As measured, BaHfN2 (P4/nmm) has a smallest direct gap of 2.18 eV (298 K, diffuse reflectance). According to HSE06, BaHfN2 (P4/nmm) has a theoretical minimum direct band gap of 2.28 eV.
According to r2SCAN, with a core hole, tetragonal AcAuSb2 (P4/nmm) (element: Au) has an average Au 4f7/2 core-electron binding energy (CEBE) in the core-hole approach of 84.28 eV and a range of Au 4f7/2 core-level binding energies across sites of 0.00 eV.
At the TASK level, orthorhombic SnSO4 (Pnma) shows a theoretical E_g^dir − E_g (TASK) of 0.15 eV.
At the r²SCAN level, orthorhombic Tl3In2F7 (Amm2) shows a theoretical minimum direct band gap of 2.78 eV.
According to r2SCAN, of the electrons alone, tetragonal LiBF4 (I41/amd) has an optical index n of 1.373 and an optical birefringence of 0.010.
At the r²SCAN level, monoclinic IrTe2 (C2/m) shows a width of the photon-energy range with indefinite permittivity of 0.07 eV, a C*_ab of 3, a CIE L* of 75, an a* (redness/greenness) of -1, a CIELAB b* of -2 and a lowest of the three principal plasma energies of 1.27 eV.
According to GGA-PBEsol, tetragonal Rb4Sr2Sb2O (I4/mmm) has a theoretical minimum direct band gap of 0.75 eV.
According to r²SCAN, hexagonal KCaPt6B2 (P6/mmm) has a volume of 15.5 Å^3/atom.